Computed values

According to SevenNet-0 (machine-learned potential), HgBe₃S₄ (Cm) has a formation energy of -0.69 eV/atom.
According to PBE, Er3NiB5P2 (Cmcm) has a formation energy of -0.47 eV/atom.
According to PBE, Ga₃AlO₆ (Cm) (remark: doubtful: it includes the strain energy of another functional's geometry) has a formation energy of -2.07 eV/atom.
According to LDA, PbSrHf2O6 (Fm-3m) has a formation energy of -3.34 eV/atom.
Experiment gives Mg2Cu (Fddd) a formation enthalpy of -28.65 kJ/mol, or -0.09898 eV/atom (calorimetry). According to MACE-MPA-0 (machine-learned potential), Mg2Cu (P6222) has a formation energy of -0.11 eV/atom.
At the SevenNet-l3i5 (machine-learned potential) level, SiSn (Pm3̄m) shows a formation energy of 0.45 eV/atom.
At the PBE level, GeHfO₄ (P6₃mc) shows a formation energy of -2.49 eV/atom.
According to optB88-vdW, Au₂ZnSiSe₄ (I4̄) has a formation energy of -0.21 eV/atom.
At the SevenNet-0 (machine-learned potential) level, Ir₂Cu (Fm3̄m) shows a formation energy of 0.77 eV/atom.
At the PET-OMat-S (machine-learned potential) level, LaZn₂GaAs (P4/nmm) shows a formation energy of -0.51 eV/atom.
At the SevenNet-l3i5 (machine-learned potential) level, Ru₂PtNiSi₈ (R3m) shows a formation energy of -0.42 eV/atom.
According to r2SCAN, ZrNb₂CN₂ (P3m1) has a formation energy of -1.23 eV/atom.
According to PBEsol, ScInN2 (P4/mmm) has a formation energy of -0.89 eV/atom.
According to optB88-vdW, CaTi₄S₈ (R3̄m) (remark: doubtful: it includes the strain energy of another functional's geometry) has a formation energy of -1.71 eV/atom.
As measured, MoTe2 (P21/m) has a formation enthalpy of -84 kJ/mol (powder, 298.15 K, quoted from O'Hare and Hope). According to PET-OMat-S (machine-learned potential), MoTe₂ (Pnnm) has a formation energy of -0.08 eV/atom.
At the PET-OMat-S (machine-learned potential) level, W₂SiGe₃ (Amm2) shows a formation energy of 0.00 eV/atom.
According to optB88-vdW, Zr₃VN (Cmcm) (remark: doubtful: it includes the strain energy of another functional's geometry) has a formation energy of -0.80 eV/atom.
At the PET-OMat-S (machine-learned potential) level, CdCoTe₂ (R3m) (remark: not the ground state) shows a formation energy of -0.06 eV/atom.
According to MACE-MPA-0 (machine-learned potential), Mo₂PtNi (P2/m) has a formation energy of 0.01 eV/atom.
According to PBE, GeSnSi2O8 (P3) has a formation energy of -2.11 eV/atom.
According to PET-OMat-S (machine-learned potential), stannite Cu2CdSnSe4 (I-42m) has a formation energy of -0.37 eV/atom.
At the r2SCAN level, BaCd₄La (F4̄3m) (remark: doubtful: it includes the strain energy of another functional's geometry) shows a formation energy of -0.31 eV/atom.
According to r2SCAN, Ba2HfPbO6 (P4/mmm) has a formation energy of -2.78 eV/atom.
According to PBE, HfSiC₂ (P6₃mc) has a formation energy of -0.05 eV/atom.